Simulation summary

[r2SCAN+rVV10] rhombohedral Ho2SnI2 in R-3m: ΔE_f = -1.28 eV/atom
[perturbation theory (r2SCAN)] orthorhombic RbF·H2O in Pnma: high-frequency dielectric constant used as input to AMSET = 2.0
[r2SCAN+rVV10] tetragonal Nb4SiSb2 in I4/mcm: bulk modulus B = 136 GPa
[HSE] stannite CuZn2InSe4: κ_ph at room temperature along the most thermally conductive direction, from the BTE at the HSE06 level = 8.06 W/m·K, HSE06 gain in phonon thermal conductivity at room temperature on removing isotope scattering = 1.26 %
[an optimally tuned hybrid (PBE-based, with a spin-orbit correction)] orthorhombic BaSi6N8 in Imm2: calculated smallest vertical gap minus fundamental gap at the optimally tuned hybrid level = 0.43 eV
[AMSET (r2SCAN's bands fitted to HSE06's, with spin-orbit coupling)] orthorhombic HgZn2Se3 in Imm2, temperature: 300, bands: hse06, carriers: holes, doping: 19: μ_h (AMSET, 300 K) = 31.2 cm²/Vs, AMSET-calculated p-type mobility at room temperature along the axis with the second-highest mobility = 21 cm²/Vs, polar optical phonon (POP) fraction of intrinsic hole scattering at room temperature = 98 %, hole POP scattering rate at room temperature (undoped crystal) = 103.1 per ps, hole drift mobility μ computed using AMSET at a carrier density of 10¹⁹ cm⁻³ and 300 K = 51 cm²/Vs, σ (p = 10¹⁹ cm⁻³, 300 K, AMSET) = 81 S/cm
[r2SCAN+rVV10, from the Fermi surface] orthorhombic YRh in Cmcm: mean plasma frequency = 2.18 eV
[GW (G0W0 from r2SCAN)] rhombohedral Bi2Te2Se in R-3m, start: r²SCAN: calculated VBM–CBM gap = 0.44 eV; vs experimental value: band gap 0.29 eV (maximum of Bi2Te3-Bi2Se3 solid solutions, near this composition)
[phonons alone in r2SCAN, at 300 K] tetragonal Pd5SnSe2 in I4/mmm: r2SCAN electron mean free path at room temperature = 5.7 nm
[HSE] tetragonal GdO(NO3) in P-421m: mean atomic volume = 14.7 Å^3/atom
[strained cells' levels (r2SCAN, without spin-orbit coupling)] tetragonal ordered MgSe0.5S0.5 in P-4m2: electron deformation potential = 1.7 eV
[HSE] CaCdO2 in R-3m: calculated VBM–CBM gap = 3.36 eV; vs experimental value: Cd0.5Ca0.5O (alloy, Fm-3m): optical gap 2.83 eV
[HSE] perovskite CaSnO3: κ_ph at room temperature along the most thermally conductive direction, from the BTE at the HSE06 level = 6.92 W/m·K
[r²SCAN] tetragonal TaNi5Cu2 in I4/mmm: mean atomic volume = 11.4 Å^3/atom
[Boltzmann equation in the hybrid HSE06] orthorhombic YMoO3 in Pnma (remark: without scattering by spins): lattice thermal conductivity anisotropy ratio κ_max/κ_min at room temperature (BTE, HSE06) = 1.50, phonon thermal conductivity κ_ph in the direction where it is lowest, from the Boltzmann equation with HSE06 at room temperature = 2.08 W/m·K, HSE06 lattice thermal conductivity κ_lat at room temperature, averaged over x, y and z = 2.46 W/m·K
[strained cells' stresses (r2SCAN+rVV10)] tetragonal ordered Mg0.5Cd0.5SnAs2 in I-4: longitudinal elastic constant c_l (input to AMSET) = 90 GPa
[HSE] triclinic LiGaMo2O8 in P-1: calculated VBM–CBM gap = 5.03 eV
[r²SCAN] Sm2Sn2O7 in Fd-3m: ΔE_f = -2.82 eV/atom; vs experimental value: formation enthalpy -2.882 eV/atom (drop solution calorimetry with the oxides' enthalpies)
[r2SCAN+rVV10] monoclinic Fe7Al3 in C2/m: magnetization M = 1.71 Bohr magnetons per atom
[r2SCAN+rVV10] rhombohedral ordered CdTe0.25Se0.75 in R3m: bulk modulus B = 50 GPa
[r²SCAN] tetragonal NbNi5Cu2 in I4/mmm: largest atomic magnetic moment = 0.49 μ_B, magnetization = 0.10 T, absolute spin polarisation at the Fermi level = 33 %, energy of the lowest non-ferromagnetic order relative to the ferromagnetic state = 5 meV per magnetic atom
[r²SCAN] cubic perovskite KPaO3: calculated VBM–CBM gap = 3.43 eV
[r²SCAN] cubic Cs2NiF6 in Fm-3m: ρ_calc = 4.13 g/cm^3, energy above the convex hull of competing phases = -118 meV per atom, cohesion energy = 3.76 eV/atom
[r²SCAN] trigonal Cu2In3 in P-3m1: magnetization M = 0.00 Bohr magnetons per atom